{"compound": "Fe5Ir", "space_group": "Amm2", "method": "DFT-HSE06", "computed band gap [eV]": 0.00}
{"compound": "ordered Mg0.5Zn0.5O", "space_group": "Cm", "system": "under biaxial strain of +1.6% in the (001) plane", "method": "HSE06@PBE", "computed band gap [eV]": 3.61, "expt.": "Mg0.5Zn0.5O (alloy): band gap = 4.5 eV (film)"}
{"compound": "Mg2Fe10As3P", "space_group": "C2", "method": "HSEsol", "computed band gap [eV]": 0.00}
{"compound": "SrPbLa2CoTe2O12", "space_group": "R3", "system": "fixed BaSrLa2CoTe2O12 cell", "method": "PBEsol+DMFT", "computed band gap [eV]": 2.97}
{"compound": "SiSb4Se7", "space_group": "P-3m1", "method": "DFT-PBEsol", "computed band gap [eV]": 0.00}
{"compound": "LaPtNi3Pd", "space_group": "Imma", "method": "DFT-r2SCAN", "computed band gap [eV]": 0.00}
{"compound": "Pd2CuIn", "space_group": "P4/mmm", "system": "under biaxial strain of -2% in the (110) plane", "method": "DFT-HSE06", "computed band gap [eV]": 0.00}
{"compound": "Zr3MoCN3", "space_group": "P4/mmm", "method": "PBEsol+DMFT", "computed band gap [eV]": 0.00}
{"compound": "CoAl2TeO8", "space_group": "Cmmm", "method": "DFT-r2SCAN", "computed band gap [eV]": 0.47}
{"compound": "CS2", "space_group": "C2/c", "method": "DD-r2SCANH", "computed band gap [eV]": 4.97}
{"compound": "LuFeGe2", "space_group": "Cmcm", "system": "under biaxial strain of -1.5% in the (001) plane", "method": "DFT-HSE06", "computed band gap [eV]": 0.00}
{"compound": "ScGa2AlN4", "space_group": "Pm", "method": "PBE0", "computed band gap [eV]": 4.72}
{"compound": "Ga3Al3Sb2PAs3", "space_group": "Cm", "system": "uniaxial [100] strain of -3%", "method": "GW (G0W0 from r2SCAN)", "computed band gap [eV]": 1.24}
{"compound": "Rh2O3(II)-type Fe2O3", "space_group": "Pbcn", "system": "uniaxial strain ∥ [100]: +1%, transverse dimensions constant", "method": "DFT-HSE06", "computed band gap [eV]": 2.23, "expt.": "unstrained Fe2O3 (α, corundum type, R-3c): band gap = 2.1 eV"}
{"compound": "PbSe", "space_group": "I4/mmm", "method": "HSEsol", "computed band gap [eV]": 0.69, "expt.": "PbSe (Fm-3m): band gap = 0.27 eV (powder, diffuse reflectance)"}
{"compound": "Sc4Hf2TlIn", "space_group": "P4/mmm", "system": "under biaxial strain of -0.75% in the (001) plane", "method": "HSE12s", "computed band gap [eV]": 0.00}
{"compound": "Ba2Cu2PSbF2", "space_group": "P4mm", "system": "fixed Ba2Cu2AsSbF2 cell", "method": "DFT-r2SCAN", "computed band gap [eV]": 0.00}
{"compound": "Fe4PtPd3", "space_group": "P4/mmm", "system": "on the lattice of Fe4CoPd3", "method": "HISS", "computed band gap [eV]": 0.00}
{"compound": "Cd3HfRh8", "space_group": "P3m1", "method": "r2SCAN+SOC", "computed band gap [eV]": 0.00}
{"compound": "Mg3Nb2O8", "space_group": "C2/m", "method": "TASK", "computed band gap [eV]": 5.30}
{"compound": "Ca4Ir2Ni2AlGa", "space_group": "C2", "method": "HISS", "computed band gap [eV]": 0.00}
{"compound": "Y3AsO6", "space_group": "R-3", "method": "GW (G0W0 from r2SCAN)", "computed band gap [eV]": 3.99}
{"compound": "LaFeSi3", "space_group": "I4mm", "system": "uniaxial [110] strain of -4.5%", "method": "PBEsol+DMFT", "computed band gap [eV]": 0.00}
{"compound": "Co2CuAl3", "space_group": "P4/mmm", "system": "under biaxial strain of +0.75% in the (100) plane", "method": "DFT-HSE06", "computed band gap [eV]": 0.00}
{"compound": "Hf3Pt", "space_group": "Cmcm", "system": "fixed Hf3Co cell", "method": "DFT-HSE06", "computed band gap [eV]": 0.00}
{"compound": "CoCu3Al2", "space_group": "P4mm", "method": "optB88-vdW", "computed band gap [eV]": 0.00}
{"compound": "Mn4ZrFe5", "space_group": "P4/mmm", "system": "at 6 GPa", "method": "N12", "computed band gap [eV]": 0.00}
{"compound": "Pd5Ni", "space_group": "C2/m", "system": "fixed Pd5Au cell", "method": "DFT-PBEsol", "computed band gap [eV]": 0.00}
{"compound": "TiMoMn4", "space_group": "F-43m", "system": "+1.6% biaxial strain in the (001) plane", "method": "DFT-r2SCAN", "computed band gap [eV]": 0.00}
{"compound": "chalcopyrite AgAlS2", "system": "under biaxial strain of -2% in the (100) plane", "method": "B1WC", "computed band gap [eV]": 3.03, "expt.": "unstrained AgAlS2 (I-42d): band gap = 3.13 eV (single crystal, room-temperature gap)"}
{"compound": "Ga2AlN2Sb", "space_group": "Imm2", "method": "DFT-HSE06", "computed band gap [eV]": 0.00}
{"compound": "LaYO3", "space_group": "R-3", "method": "DFT-HSE06", "computed band gap [eV]": 5.52}